Calculated properties

* ThBN (Cmcm): r2SCAN+rVV10 energy relative to the most stable decomposition products -7 meV/atom, density of states at the Fermi energy 0.26 per eV per atom
* CsClF$_2$ (Pnma, no. 62): HSE06, of the electrons alone, at long wavelengths birefringence Δn 0.140, refractive index (RI) 1.486
* P$_2$S (P3$_1$21, no. 152): optB86b-vdW D$_{calc}$ 2.23 g/cm³, energy relative to the most stable decomposition products 136 meV/atom
* Ni$_2$La$_2$I (P2$_1$/m, no. 11): phonons alone in r2SCAN, at 300 K electron mean free path at room temperature 2.7 nm
* CaCdTi2O6 (R3): r2SCAN formation energy per atom -2.97 eV/atom
* Cu$_2$KS$_2$ (Pnnm, no. 58): r2SCAN, from the optical spectrum plasma frequency of the conduction electrons 1.95 eV
* SnCsF$_3$ (R3c, no. 161): r2SCAN volume per atom 23.3 Å³/atom; vs experiment: SnCsF3 (P21/c): volume = 22.72 Å³/atom (296 K, diffraction)
* AcNaS$_2$ (I4$_1$/amd, no. 141): r2SCAN+rVV10 formation energy per atom -2.11 eV/atom
* AlAg$_2$Ti$_2$ (I4/mmm, no. 139): r2SCAN formation energy per atom -0.08 eV/atom
* Ga$_2$SrO$_4$ (Cmcm, no. 63): r2SCAN volume per atom 11.1 Å³/atom; vs experiment: Ga2SrO4 (P21/c): volume = 14.42 Å³/atom (diffraction)
* TiReTc (Cmcm), wavelength: 633, thickness: 10: PBEsol b* -1, CIE 1976 a,b chroma 2, solar-weighted absorptance of a planar surface 38 %, daylight transmittance at a film thickness of 10 nm 11 %, width of the photon-energy range with indefinite permittivity 0.00 eV, difference in %R between polarizations (λ = 633 nm) 1 points
* 3R delafossite CuYO$_2$, temperature: 300, grain: 20, mass of: Cu, mass: 23.0: Boltzmann equation in r2SCAN, with Cu's mass set to 23 r2SCAN Boltzmann-transport lattice thermal conductivity κ$_{lat}$ at room temperature, averaged over x, y and z, with the mass of one element artificially changed 22.20 W/(m K), largest principal value of the r2SCAN BTE lattice thermal conductivity tensor at room temperature with the mass of one element artificially altered 24.50 W/(m K), smallest principal component of the lattice thermal conductivity tensor at room temperature from the Boltzmann transport equation with r²SCAN and a modified mass for one element 21.05 W/(m K), ratio of maximum to minimum directional lattice thermal conductivity at room temperature from the Boltzmann transport equation with r2SCAN and an altered atomic mass for one element 1.16, r2SCAN BTE isotope-pure κ$_{ph}$ at room temperature, averaged over directions, with one element assigned a different mass 22.28 W/(m K), mean fractional linewidth ⟨Γ/ω⟩ at room temperature from the phonon BTE (r2SCAN, one element assigned a different mass) 1.6 %
* ZnSrNa$_2$Sb$_2$ (P2$_1$/m, no. 11): r2SCAN formation energy per atom -0.73 eV/atom
* Fe3AuN (Pm-3m): phonons alone in PBEsol, with the spins held in order, at 300 K resistivity due to electron-phonon scattering at room temperature 32.95 μΩ cm, mean free path of conduction electrons at room temperature limited by lattice vibrations alone 9.2 nm
* SrPtSb-type PtBaAs: r2SCAN+rVV10 volume per atom 25.6 Å³/atom
* AuMgLiSb (F$\bar{4}$3m, no. 216): r2SCAN magnetic moment per atom 0.00 μB/atom